{"formula": "UCs2O4", "sg": "I4/mmm", "xc": "GAM", "atomic volume [Å^3/atom]": 22}
{"formula": "Sc3LaAs4S4", "sg": "Pm", "xc": "MACE-MPA-0 (machine-learned potential)", "atomic volume [Å^3/atom]": 22}
{"formula": "Co2LaAs2", "sg": "I4/mmm", "expt.": "volume = 17.21 Å³/atom (298 K, diffraction)", "xc": "r2SCAN", "atomic volume [Å^3/atom]": 17}
{"formula": "MgAg2SiS4", "sg": "Pmn21", "xc": "PET-OMAD-S (machine-learned potential)", "atomic volume [Å^3/atom]": 21}
{"formula": "AlB2", "sg": "P6/mmm", "xc": "PET-OMat-S (machine-learned potential)", "atomic volume [Å^3/atom]": 9}
{"formula": "C4H20Cl6Ir2O6", "sg": "P-1", "case": "uniaxially strained by -3% along [100]", "xc": "r²SCAN+D3(BJ)", "atomic volume [Å^3/atom]": 11}
{"formula": "Co5Ni", "sg": "Cmmm", "case": "+0.8% uniaxial strain along [100]", "xc": "r²SCAN+rVV10", "atomic volume [Å^3/atom]": 11}
{"formula": "TaTi4C5", "sg": "I4/m", "xc": "r²SCAN+SOC", "atomic volume [Å^3/atom]": 10}
{"formula": "AlNiMoTa", "sg": "F-43m", "case": "uniaxially strained by +1.5% along [001]", "xc": "SevenNet-0 (machine-learned potential)", "atomic volume [Å^3/atom]": 15}
{"formula": "C6H6IAs", "sg": "P21/m", "xc": "r²SCAN+D3(BJ)", "atomic volume [Å^3/atom]": 14}
{"formula": "Ga4NP3", "sg": "P3m1", "xc": "PBEsol", "atomic volume [Å^3/atom]": 18}
{"formula": "Sn2Ir", "sg": "Fm-3m", "case": "biaxially strained by +0.75% in the (110) plane", "expt.": "unstrained Sn2Ir (Fm-3m): volume = 21.22 Å³/atom (diffraction)", "xc": "MS1", "atomic volume [Å^3/atom]": 21}
{"formula": "ordered Mg0.25Cd0.75S0.5Se0.5", "sg": "R3m", "case": "biaxially strained by +2% in the (0001) plane", "xc": "HSE06", "atomic volume [Å^3/atom]": 21}
{"formula": "Cr2NiScO6", "sg": "R3", "xc": "r2SCAN", "remark": "not the ground state", "atomic volume [Å^3/atom]": 10}
{"formula": "Si2H2Cl4", "sg": "P21/c", "xc": "rVV10", "atomic volume [Å^3/atom]": 22}
{"formula": "PdPt2Fe8Mn", "sg": "Amm2", "xc": "r2SCAN", "remark": "not the ground state", "atomic volume [Å^3/atom]": 13}
{"formula": "post-perovskite MgGeO3", "sg": "Cmcm", "case": "biaxially strained by +1% in the (100) plane", "expt.": "unstrained MgGeO3 (C2/c): volume = 10.88 Å³/atom (293 K, diffraction)", "xc": "r2SCAN", "atomic volume [Å^3/atom]": 9}
{"formula": "ReNb8", "sg": "I4/mmm", "xc": "vdW-DF3-opt2", "atomic volume [Å^3/atom]": 17}
{"formula": "In3Gd3Si", "sg": "Imm2", "xc": "PBEsol", "atomic volume [Å^3/atom]": 25}
{"formula": "PbSrHf2O6", "sg": "P4/mmm", "case": "at 6 GPa", "xc": "PET-OMAD-S (machine-learned potential)", "atomic volume [Å^3/atom]": 13}
{"formula": "Cd2Zn4S2TeSe3", "sg": "Cm", "case": "+2% uniaxial strain along [001]", "xc": "PBEsol", "atomic volume [Å^3/atom]": 24}
{"formula": "Hf2NbMo3", "sg": "R-3m", "case": "+1% biaxial strain in the (0001) plane", "xc": "PET-MAD-S 1.6 (machine-learned potential)", "atomic volume [Å^3/atom]": 19}
{"formula": "Hf2NbCr3N6", "sg": "P3m1", "case": "under an applied pressure of 10 GPa", "xc": "SevenNet-0 (machine-learned potential)", "atomic volume [Å^3/atom]": 10}
{"formula": "C12H10P2Te2", "sg": "P1", "xc": "rVV10", "atomic volume [Å^3/atom]": 13}
{"formula": "In2Ca3As4", "sg": "C2/m", "xc": "r2SCAN", "atomic volume [Å^3/atom]": 26}
{"formula": "Ag5ZrLu4", "sg": "P4/mmm", "xc": "PET-OMat-S (machine-learned potential)", "atomic volume [Å^3/atom]": 22}
{"formula": "MoCaO4", "sg": "I41/a", "case": "under an applied pressure of 16 GPa", "expt.": "MoCaO4 (I41/a) at ambient pressure: volume = 12.98 Å³/atom (diffraction)", "xc": "PET-MAD-S 1.6 (machine-learned potential)", "atomic volume [Å^3/atom]": 11}
{"formula": "Sn2Au5Cu5", "sg": "P2", "case": "under an applied pressure of 7.5 GPa", "xc": "SevenNet-l3i5 (machine-learned potential)", "atomic volume [Å^3/atom]": 16}
{"formula": "WTiSn2Se8", "sg": "C2/m", "xc": "PBEsol", "atomic volume [Å^3/atom]": 25}
{"formula": "Ga2CoSc2", "sg": "Amm2", "xc": "PBEsol", "atomic volume [Å^3/atom]": 17}
{"formula": "BiAgSr2", "sg": "P4/mmm", "case": "initial space group P4/mmm, form 1", "xc": "r2SCAN", "atomic volume [Å^3/atom]": 33}
{"formula": "SnZnCu2S4", "sg": "I-42m", "expt.": "SnZnCu2S4 (I-4): volume = 20.02 Å³/atom (293 K, diffraction)", "xc": "PET-OMat-S (machine-learned potential)", "atomic volume [Å^3/atom]": 20}